Calculated properties

Within DFT (r2SCAN), orthorhombic PtSiS (Pbca) is found to have an electron density of states mass of 0.68 m_e, an effective density of conduction states at 300 K of 1.4e+19 per cm³, a distance to the next conduction band of 0.22 eV, a hole mass of 0.49 m_e, a hole density of states mass of 1.4 m_e and an effective density of valence states at 300 K of 4e+19 per cm³. IrSbAs (P21/c) was studied in DFT (r2SCAN), where its electron density of states mass equals 1.9 m_e, its effective density of conduction states at 300 K equals 6.6e+19 per cm³, its distance to the next conduction band equals 0.00 eV, its hole mass equals 0.32 m_e, its hole density of states mass equals 0.42 m_e and its effective density of valence states at 300 K equals 6.8e+18 per cm³. CdI2-type vanadium(II) iodide was studied in r2SCAN+U+rVV10, where its electron density of states mass equals 8.8 m_e, its effective density of conduction states at 300 K equals 6.5e+20 per cm³, its distance to the next conduction band of its spin equals 0.00 eV, its hole mass equals 5.3 m_e, its hole density of states mass equals 4.6 m_e and its effective density of valence states at 300 K equals 2.4e+20 per cm³. orthorhombic Bi2GeO5 (Pnma) was studied in DFT (r2SCAN), where its electron density of states mass equals 0.76 m_e, its effective density of conduction states at 300 K equals 1.6e+19 per cm³, its distance to the next conduction band equals 0.01 eV, its hole mass equals 1.4 m_e, its hole density of states mass equals 3.7 m_e and its effective density of valence states at 300 K equals 1.8e+20 per cm³. monoclinic RbAgCoBr4 (P2_1/m) was studied in r2SCAN+U+rVV10, where its electron density of states mass equals 6.9 m_e, its effective density of conduction states at 300 K equals 4.5e+20 per cm³, its distance to the next conduction band of its spin equals 0.04 eV, its hole mass equals 2.5 m_e, its hole density of states mass equals 7.2 m_e and its effective density of valence states at 300 K equals 4.8e+20 per cm³. monoclinic Y2CdF8 (C2/m) was studied in DFT (r2SCAN), where its electron density of states mass equals 0.81 m_e, its effective density of conduction states at 300 K equals 1.8e+19 per cm³, its distance to the next conduction band equals 2.50 eV, its hole mass equals 10 m_e, its hole density of states mass equals 12 m_e and its effective density of valence states at 300 K equals 1e+21 per cm³. Within DFT (r2SCAN), CsUNbO6 (P21/c) is found to have an electron density of states mass of 23 m_e, an effective density of conduction states at 300 K of 2.7e+21 per cm³, a distance to the next conduction band of 0.00 eV, a hole mass of 11 m_e, a hole density of states mass of 12 m_e and an effective density of valence states at 300 K of 1e+21 per cm³. NaHf2(AsO4)3 (R-3c) was studied in DFT (r2SCAN), where its electron density of states mass equals 0.55 m_e, its effective density of conduction states at 300 K equals 1e+19 per cm³, its distance to the next conduction band equals 0.16 eV, its hole mass equals 2.4 m_e, its hole density of states mass equals 2.8 m_e and its effective density of valence states at 300 K equals 1.2e+20 per cm³. triclinic C13H15N3O2S (P-1) was studied in r2SCAN+rVV10, where its electron density of states mass equals 12 m_e, its effective density of conduction states at 300 K equals 1.1e+21 per cm³, its distance to the next conduction band equals 0.00 eV, its hole mass equals 11 m_e, its hole density of states mass equals 8.4 m_e and its effective density of valence states at 300 K equals 6.1e+20 per cm³. cubic CeNiF6 (Fm-3m) was studied in r2SCAN+U, where its electron density of states mass equals 39 m_e, its effective density of conduction states at 300 K equals 6e+21 per cm³, its distance to the next conduction band of its spin equals 0.15 eV, its distance to the conduction bottom of the other spin equals 0.09 eV, its hole mass equals 8.5 m_e and its hole density of states mass equals 18 m_e. monoclinic Ba5Ru2O9(O2) (C2/c) was studied in DFT (r2SCAN), where its electron density of states mass equals 8.0 m_e, its effective density of conduction states at 300 K equals 5.7e+20 per cm³, its distance to the next conduction band of its spin equals 0.00 eV, its hole mass equals 15 m_e, its hole density of states mass equals 7.6 m_e and its effective density of valence states at 300 K equals 5.3e+20 per cm³. trigonal RbKThCl6 (P-31c) was studied in r2SCAN+rVV10, where its electron density of states mass equals 32 m_e, its effective density of conduction states at 300 K equals 4.5e+21 per cm³, its distance to the next conduction band equals 0.00 eV, its hole mass equals 8.4 m_e, its hole density of states mass equals 11 m_e and its effective density of valence states at 300 K equals 9.6e+20 per cm³. GaPO4·H2O (C2/c) was studied in DFT (r2SCAN), where its electron density of states mass equals 0.49 m_e, its effective density of conduction states at 300 K equals 8.7e+18 per cm³, its distance to the next conduction band equals 1.87 eV, its hole mass equals 2.9 m_e, its hole density of states mass equals 2.7 m_e and its effective density of valence states at 300 K equals 1.1e+20 per cm³. Within r2SCAN+U+rVV10, trigonal CsYVBr6 (P312) is found to have an electron density of states mass of 5.6 m_e, an effective density of conduction states at 300 K of 3.3e+20 per cm³, a distance to the next conduction band of its spin of 0.00 eV, a distance to the conduction bottom of the other spin of 0.05 eV, a hole mass of 33 m_e and a hole density of states mass of 13 m_e. Within r2SCAN+U, monoclinic ordered ZnW0.5Mo0.5O3 (P2_1/c) is found to have an electron density of states mass of 0.84 m_e, an effective density of conduction states at 300 K of 1.9e+19 per cm³, a distance to the next conduction band of its spin of 0.32 eV, a distance to the conduction bottom of the other spin of 0.60 eV, a hole mass of 3.6 m_e and a hole density of states mass of 3.3 m_e. Within r2SCAN+U, monoclinic K2Mn(SO4)F3 (P2_1/c) is found to have an electron density of states mass of 8.2 m_e, an effective density of conduction states at 300 K of 5.9e+20 per cm³, a distance to the next conduction band of its spin of 0.00 eV, a distance to the conduction bottom of the other spin of 0.08 eV, a hole mass of 7.0 m_e and a hole density of states mass of 5.3 m_e. monoclinic K2MnBr4Cl2 (C2/m) was studied in r2SCAN+U+rVV10, where its electron density of states mass equals 4.2 m_e, its effective density of conduction states at 300 K equals 2.2e+20 per cm³, its distance to the next conduction band of its spin equals 0.29 eV, its hole mass equals 1.2 m_e, its hole density of states mass equals 2.3 m_e and its effective density of valence states at 300 K equals 8.8e+19 per cm³. Within DFT (r2SCAN), tetragonal RaGd2PdO5 (P4/mbm) is found to have an electron density of states mass of 5.8 m_e, an effective density of conduction states at 300 K of 3.5e+20 per cm³, a distance to the next conduction band of its spin of 0.01 eV, a hole mass of 3.5 m_e, a hole density of states mass of 4.7 m_e and an effective density of valence states at 300 K of 2.6e+20 per cm³. Within r2SCAN+rVV10, Sc3OCl7 (P3m1) is found to have an electron density of states mass of 7.5 m_e, an effective density of conduction states at 300 K of 5.2e+20 per cm³, a distance to the next conduction band of 0.00 eV, a hole mass of 3.9 m_e, a hole density of states mass of 16 m_e and an effective density of valence states at 300 K of 1.5e+21 per cm³. Within DFT (r2SCAN), monoclinic Li4BeCl6 (Cc) is found to have an electron density of states mass of 0.52 m_e, an effective density of conduction states at 300 K of 9.4e+18 per cm³, a distance to the next conduction band of 0.81 eV, a hole mass of 2.8 m_e, a hole density of states mass of 4.0 m_e and an effective density of valence states at 300 K of 2e+20 per cm³. rhombohedral Rb4Tb3BiS8 (R-3m) was studied in r2SCAN+rVV10, where its electron density of states mass equals 1.0 m_e, its effective density of conduction states at 300 K equals 2.6e+19 per cm³, its distance to the next conduction band equals 0.00 eV, its hole mass equals 1.5 m_e, its hole density of states mass equals 6.5 m_e and its effective density of valence states at 300 K equals 4.1e+20 per cm³. rhombohedral CaBi2MnO6 (R3) was studied in r2SCAN+U, where its electron density of states mass equals 1.4 m_e, its effective density of conduction states at 300 K equals 4.1e+19 per cm³, its distance to the next conduction band of its spin equals 0.19 eV, its hole mass equals 6.3 m_e, its hole density of states mass equals 9.4 m_e and its effective density of valence states at 300 K equals 7.3e+20 per cm³. monoclinic C16H16N2O4S (P2_1) was studied in r2SCAN+rVV10, where its electron density of states mass equals 6.4 m_e, its effective density of conduction states at 300 K equals 4.1e+20 per cm³, its distance to the next conduction band equals 0.00 eV, its hole mass equals 5.3 m_e, its hole density of states mass equals 5.0 m_e and its effective density of valence states at 300 K equals 2.8e+20 per cm³. In experiments on CuInTe2 (I-42d), the hole mass is 0.78 m_e (single crystal, density-of-states mass from hole concentration against temperature). CuAu-type copper indium ditelluride was studied in r2SCAN+rVV10, where its electron density of states mass equals 0.12 m_e, its effective density of conduction states at 300 K equals 1.1e+18 per cm³, its distance to the next conduction band equals 1.43 eV, its hole mass equals 0.55 m_e, its hole density of states mass equals 1.3 m_e and its effective density of valence states at 300 K equals 3.6e+19 per cm³. cubic Ba2YbSbO6 (Fm-3m) was studied in DFT (r2SCAN), where its electron density of states mass equals 5.0 m_e, its effective density of conduction states at 300 K equals 2.8e+20 per cm³, its distance to the next conduction band of its spin equals 3.75 eV, its distance to the conduction bottom of the other spin equals 3.21 eV, its hole mass equals 3.2 m_e and its hole density of states mass equals 4.5 m_e. Within DFT (r2SCAN), rhombohedral CaHgO2 (R-3m) is found to have an electron density of states mass of 0.76 m_e, an effective density of conduction states at 300 K of 1.7e+19 per cm³, a distance to the next conduction band of 3.66 eV, a hole mass of 1.6 m_e, a hole density of states mass of 2.8 m_e and an effective density of valence states at 300 K of 1.2e+20 per cm³. Within DFT (r2SCAN), monoclinic SrSeO3 (strontium selenite) (P2_1/m) is found to have an electron density of states mass of 2.8 m_e, an effective density of conduction states at 300 K of 1.1e+20 per cm³, a distance to the next conduction band of 0.51 eV, a hole mass of 2.3 m_e, a hole density of states mass of 4.3 m_e and an effective density of valence states at 300 K of 2.3e+20 per cm³. triclinic Cr3Sb(PO4)6 (P1) was studied in r2SCAN+U, where its electron density of states mass equals 9.3 m_e, its effective density of conduction states at 300 K equals 7.1e+20 per cm³, its distance to the next conduction band of its spin equals 0.00 eV, its distance to the conduction bottom of the other spin equals 2.06 eV, its hole mass equals 7.1 m_e and its hole density of states mass equals 6.6 m_e. triclinic Li5Ni3Mn2O10 (P-1) was studied in r2SCAN+U, where its electron density of states mass equals 11 m_e, its effective density of conduction states at 300 K equals 9.2e+20 per cm³, its distance to the next conduction band of its spin equals 1.46 eV, its hole mass equals 5.6 m_e, its hole density of states mass equals 9.9 m_e and its effective density of valence states at 300 K equals 7.8e+20 per cm³. Within r2SCAN+U, inverse weberite MnGaF5·2H2O is found to have an electron density of states mass of 0.54 m_e, an effective density of conduction states at 300 K of 9.9e+18 per cm³, a distance to the next conduction band of its spin of 1.82 eV, a hole density of states mass of 32 m_e, an effective density of valence states at 300 K of 4.6e+21 per cm³ and a distance to the next valence band of its spin of 0.18 eV. Within DFT (r2SCAN), rhombohedral LiAuF2 (R-3m) is found to have an electron density of states mass of 1.7 m_e, an effective density of conduction states at 300 K of 5.3e+19 per cm³, a distance to the next conduction band of 4.31 eV, a hole mass of 0.72 m_e, a hole density of states mass of 3.1 m_e and an effective density of valence states at 300 K of 1.3e+20 per cm³. Within r2SCAN+rVV10, monoclinic C4H8N2O3 (P2_1/c) is found to have an electron density of states mass of 2.4 m_e, an effective density of conduction states at 300 K of 9.1e+19 per cm³, a distance to the next conduction band of 0.24 eV, a hole mass of 16 m_e, a hole density of states mass of 13 m_e and an effective density of valence states at 300 K of 1.1e+21 per cm³.